Experiment gives ZrSiO4 (I41/amd) a band gap of 6.5 eV (body-centred tetragonal, approximate). We ran PBEsol-1/2 on zircon (ZrSiO4) (geometry optimized with r2SCAN) and found that its calculated band gap is 7.00 eV.

We ran vdW-DF2 on monoclinic Li2ZrO3 [C2/c] and found that its cell volume per atom is 10.8 A^3/atom.

Experiment gives MnI2 (P-3m1) a = 4.14 Å (CdI2 type). We ran r²SCAN+rVV10 on CdI2-type MnI2 and found that its unit-cell edge length a is 4.116 Å and its cell parameter along the c axis is 6.827 Å.

Experiment gives ZrO2 (phase not stated) a formation enthalpy of -1097.5 kJ/mol (298 K). We ran HSEsol on t-ZrO2 and found that its formation enthalpy is -3.67 eV per atom.

We ran PBE+D3 on Cr2 O4 Zn1 [No. 227] and found that its modulus of elasticity in shear (isotropic) is 62.7 GPa, its isotropic Young's modulus is 169 GPa, its orientation-averaged Poisson's ratio is 0.348, its elastic modulus C11 is 254 GPa, its elastic modulus C12 is 151 GPa and its elastic modulus C13 is 151 GPa.

When BaO (Fm-3m) is measured, the smallest direct gap is 3.98 eV (NaCl type, single crystal, 2 K, direct gap at X point). We ran PBE0 on rocksalt BaO [No. 225] and found that its calculated lowest direct bandgap is 4.03 eV.

Measurements on Ba3 O9 Sb2 Zn1 (P63/mmc) find a volume of 14.29 Å³/atom (diffraction). We ran r²SCAN+D4 on Ba3 O9 Sb2 Zn1 [No. 194] and found that its cell volume per atom is 14.3 A^3/atom.

Experiment gives Lu (P63/mmc) a = 3.505, c = 5.549 Å (hcp, 297 K). When Lu [No. 194] is calculated with rev-vdW-DF2, the unit-cell edge length a is 3.465 Å and the cell parameter along the c axis is 5.384 Å.